Simulation summary

Within LDA, a neutral Se interstitial in AsSbSe3 (Pnma) (40-atom cell) is found to have a calculated widest gap near the Fermi level of 0.360 eV and a calculated gap between filled and empty levels of 0.360 eV.
the strontium magnesium selenide SrMgSe₂ (R3̄m) ((0001) biaxial strain ε = -1.5% (a {111} plane of the underlying cubic structure)) was studied in GGA-PBE, where its calculated widest gap near the Fermi level equals 2.294 eV and its calculated gap between filled and empty levels equals 2.294 eV.
Within HSE06, the point defect V_N[0] (site 3 of 8) in SnGeSi₄N₈ (Pm) (28 atoms/cell) (remark: doubtful) is found to have a calculated widest gap near the Fermi level of 1.306 eV, a net spin moment of the cell of 0.000 μB and a largest spin moment on one atom of 0.000 μB.
The point defect As_Te (site 1 of 3) in ordered WSe₀.₅Te₁.₅ (P3m1) (8.33% As doping) was studied in r2SCANh, where its calculated widest gap near the Fermi level equals 0.556 eV and its calculated gap between filled and empty levels equals 0.000 eV.
In the lab, Ba0.5Sr0.5TiO3 (alloy, Pm-3m) shows an optical gap of 3.05 eV (film, spin-coated at 5500 rpm on Si, annealed at 850 C, Tauc plot from reflectance). Within HSE06, BST 50/50 (Amm2) is found to have a calculated widest gap near the Fermi level of 3.243 eV and a calculated gap between filled and empty levels of 3.243 eV.
Measurements on BaZrO3 (Pm-3m) find a band gap of 4.8 eV (cubic perovskite, powder, UV-visible spectroscopy). cubic BaZrO3 (Pm-3m) was studied in GGA-PBEsol, where its calculated widest gap near the Fermi level equals 3.163 eV and its calculated gap between filled and empty levels equals 3.163 eV.
The point defect V_S[0] (site 1 of 5) in a sheet of ordered Sc₂Se₀.₅S₂.₅ (30 atoms/cell) was studied in optB88-vdW, where its calculated widest gap near the Fermi level equals 1.077 eV and its calculated gap between filled and empty levels equals 0.157 eV.
aluminate sodalite Ca₄Al₆O₁₂S was studied in GGA-PBE, where its calculated widest gap near the Fermi level equals 3.727 eV and its calculated gap between filled and empty levels equals 3.727 eV.
Measurements on ZrO2 (phase not stated) find a band gap of 5.8 eV (gate oxide). Within GGA-PBEsol, rutile-type zirconium(IV) oxide is found to have a calculated widest gap near the Fermi level of 3.496 eV and a calculated gap between filled and empty levels of 3.496 eV.
When ZnS (P63mc) is measured, the band gap is 3.91 eV (2H, 2 K, gap at Gamma). Within revPBE, wurtzite zinc monosulfide (P6₃mc) is found to have a calculated widest gap near the Fermi level of 2.725 eV and a calculated gap between filled and empty levels of 2.725 eV.
Measurements on unstrained MgTe (β, wurtzite, P63mc) find a band gap of 3.49 eV (direct). Within HSE06@PBE, wurtzite magnesium telluride (P6₃mc) (ε_biaxial = -0.5%, strain plane (0001)) is found to have a calculated widest gap near the Fermi level of 3.203 eV and a calculated gap between filled and empty levels of 3.203 eV.
Within r²SCAN, Ba2HfZrO6 (P4/mmm) is found to have a calculated widest gap near the Fermi level of 3.854 eV and a calculated gap between filled and empty levels of 3.854 eV.
Experiment gives GaTe0.5Se0.5 (alloy, monoclinic, C2/m) a band gap of 1.8 eV (nanostructure, photoluminescence). Within PBE+D3(BJ), ordered GaTe₀.₅Se₀.₅ (R3m) is found to have a calculated widest gap near the Fermi level of 0.294 eV and a calculated gap between filled and empty levels of 0.294 eV.
ordered GaSe₀.₇₅S₀.₂₅ (P3m1) was studied in PBE+D3(BJ), where its calculated widest gap near the Fermi level equals 0.902 eV and its calculated gap between filled and empty levels equals 0.902 eV.
Pb3CdS4 (R-3m) was studied in GGA-PBEsol, where its calculated widest gap near the Fermi level equals 0.579 eV and its calculated gap between filled and empty levels equals 0.579 eV.
In the lab, GaP (F-43m) shows a band gap of 2.3 eV (p-type). gallium monophosphide was studied in PBE+D3(BJ), where its calculated widest gap near the Fermi level equals 1.712 eV and its calculated gap between filled and empty levels equals 1.712 eV.